rhombohedral N8 Y5 Zr3 (space group R-3m, #166), neutral missing N atom
functional: r2SCAN meta-GGA
change of the net moment by a vacancy: 0.00 μB

orthorhombic Ac1 Rh2 Sn1 (space group Cmcm, #63)
functional: r2SCAN meta-GGA
volume: 23.0 Å³ per atom

Ag3AuTe2 (space group I4132)
functional: HSE06 hybrid DFT
calculated band gap: 0.52 eV
lab value: band gap = 0.58 eV (cubic petzite, powder, 300 K, UV-Vis-NIR diffuse reflectance)

cubic Br3 La3 N1 (space group I4_132, #214), (100)-oriented surface
functional: r²SCAN+rVV10
work function: 2.19 eV

rhombohedral N2 Sc1 Ti1 (space group R-3m, #166), NSP calculation
functional: r2SCAN meta-GGA
energy of formation: -2.06 eV per atom

orthorhombic Cs2 S3 Ti1 (space group Cmcm, #63)
functional: r²SCAN+rVV10
bulk modulus: 29 GPa

orthorhombic Co1 Ni2 Ta1 (space group Pmmn, #59), (001)-oriented surface
functional: RPBE
adsorption energy of H by RPBE: -0.45 eV
adsorption energy of N by RPBE: -0.44 eV
adsorption energy of H less that of N by RPBE: -0.01 eV

orthorhombic Ge1 Sc1 Ta1 (space group Pnma, #62), (102)-oriented surface
functional: r2SCAN meta-GGA
surface energy: 1.86 J/m²

hexagonal B2 N2 Sn1 Zr4 (space group P6_3mc, #186)
functional: r2SCAN meta-GGA
calculated band gap: 0.00 eV

wolframite-type NiMoO4 (space group P2/c)
functional: r²SCAN+rVV10
volume: 10.4 Å³ per atom

cubic Pd4 Sc3 Sn1 (space group Im-3m, #229)
functional: r2SCAN meta-GGA
volume: 17.8 Å³ per atom

tetragonal Pd9 Sc5 Sn4 Zn1 (space group I-4, #82), (312)-oriented surface
functional: r2SCAN meta-GGA
surface energy: 1.26 J/m²

Li4TiO4 (space group Cmcm)
functional: r²SCAN+rVV10
electron self-trapping energy: 1.06 eV
depth of the self-trapped electron's level: 2.27 eV
depth of the level of an electron self-trapped on Ti: 2.27 eV

HfV11O30 (space group Pm)
functional: r²SCAN+U
remark: the magnetic order is undecided
net moment: 0.02 μB per atom

cubic Al1 Nb1 O6 Pb2 (space group Fm-3m, #225)
functional: r2SCAN meta-GGA
bulk modulus: 189 GPa

orthorhombic Ga2 La2 Ni1 (space group Cmcm, #63)
functional: r2SCAN meta-GGA
net moment: 0.00 μB per atom

tetragonal Fe2 Ga1 Ir4 Li1 (space group P4/mmm, #123)
functional: r2SCAN meta-GGA
net moment: 1.09 μB per atom

Ni8Zn6SnGe (space group C2/m)
functional: r2SCAN meta-GGA
shear modulus: 45 GPa
Young's modulus: 123 GPa

orthorhombic C1 Ca3 O1 (space group Pnma, #62)
functional: r²SCAN+rVV10
density: 2.82 g/cm³
cohesive energy: 4.60 eV/atom

monoclinic Bi2 Co1 Ir1 Se2 (space group P2_1, #4), (001)-oriented surface
functional: RPBE
adsorption energy of H by RPBE: -0.08 eV

tetragonal Ga2 Ni1 (space group I4/mmm, #139)
functional: r2SCAN meta-GGA
density: 7.54 g/cm³
energy above competing phases: 16 meV/atom
cohesive energy: 3.79 eV/atom
states at Fermi level: 0.29 per eV per atom

NiSO4 (space group Cmcm)
functional: r²SCAN+U
magnetisation: 0.00 T
lead of parallel spins over the best other order: -10 meV per magnetic atom

orthorhombic Cs1 Rb2 S1 Se3 V1 (space group Cmc2_1, #36), (010)-oriented surface
functional: the study of adsorption in HSE06 (starting from r²SCAN+rVV10's structures)
adsorption energy of H by HSE06: 0.08 eV

hexagonal Be2 Mo1 (space group P6_3/mmc, #194), (11-20)-oriented surface
functional: r2SCAN meta-GGA
surface energy: 3.33 J/m²

tetragonal Al1 B17 Mg12 O39 (space group I-4, #82)
functional: r2SCAN meta-GGA
volume: 9.2 Å³ per atom

Hg2NiF6 (space group P-3)
functional: r²SCAN+U+rVV10
calculated band gap: 1.82 eV

tetragonal K3 N8 Si2 W2 (space group P-4, #81)
functional: r2SCAN meta-GGA
remark: the magnetic order is undecided
net moment: 0.07 μB per atom

Rb9Cu9W2S13 (space group P21)
functional: r2SCAN meta-GGA
energy of formation: -0.86 eV per atom

Ta2SiB3 (space group Cmcm), (010) surface
functional: r2SCAN meta-GGA
adsorption energy of whole H2O in r2SCAN: -0.26 eV

tetragonal S5 Si2 Sn1 (space group P4_12_12, #92)
functional: r²SCAN+rVV10
density: 2.98 g/cm³
energy above competing phases: 18 meV/atom
cohesive energy: 4.24 eV/atom

triclinic Al1 In1 N2 (space group P1, #1), Zr replacing Al
functional: derived from HSE06, and from a hydrogen-like model (on r²SCAN+rVV10's band mass), and from the study of a defect (r²SCAN+rVV10, against HSE06's band edges)
formation energy of ionised Zr at the conduction-band bottom: 0.47 eV

tetragonal As10 Cs6 Cu2 Ni3 Ta3 Zn2 (space group P-4m2, #115)
functional: r2SCAN meta-GGA
density: 5.91 g/cm³
energy above competing phases: 47 meV/atom
cohesive energy: 3.60 eV/atom
states at Fermi level: 0.27 per eV per atom